Computed values

Calculations on AgAl3As2Te2 (P-4m2, tetragonal) (-1.6% isotropic strain within the (100) plane) with HSE06 yield a calculated electronic band gap of 1.4 eV.
Calculations on Ag2Al (Fm-3m, cubic) with HSE06 yield a calculated electronic band gap of 0.0 eV.
With r²SCAN, we obtain for Li2Ba2ZrS5 (C2/m, monoclinic) (+0.5% isotropic strain within the (001) plane) a calculated electronic band gap of 1.4 eV.
With HSE06, we obtain for niobium diphosphide (P6/mmm, hexagonal) a calculated electronic band gap of 0.0 eV.
Measurements on Mg2SiO4 (forsterite, Pnma) find a band gap of 8.7 eV (300 K, normal-incidence specular reflectance). Calculations on magnesium orthosilicate (Cmc2_1, orthorhombic) with LDA yield a calculated electronic band gap of 4.8 eV.
With r²SCAN, we obtain for Sr2AsI (R-3m) a calculated electronic band gap of 1.8 eV.
With CAM-B3LYP, we obtain for In3GaPSb3 (Pm, monoclinic) a calculated electronic band gap of 2.2 eV.
In the lab, Al0.75Ga0.25N (alloy, wurtzite, P63mc) shows a band gap of 5.25 eV (film, 300 K, deep-UV photoluminescence). Calculations on GaAl3N4 (P-43m, cubic) (+1.5% equibiaxial strain in (001), other strain components zero) with evGW0@r2SCAN yield a calculated electronic band gap of 4.9 eV.
With r2SCAN+rVV10, we obtain for KYIn2Br6 (R3, rhombohedral) a calculated electronic band gap of 3.5 eV.
With AM05, we obtain for Zr2GeSiO8 (I-4, tetragonal) a calculated electronic band gap of 4.1 eV.
With r2SCAN0, we obtain for MgZn3Se2Te2 (P3m1) a calculated electronic band gap of 2.6 eV.
Calculations on Ru2Al3 (I4/mmm, tetragonal) (+2.25% shear, axes [100] and [001]) with HSE06 yield a calculated electronic band gap of 0.0 eV.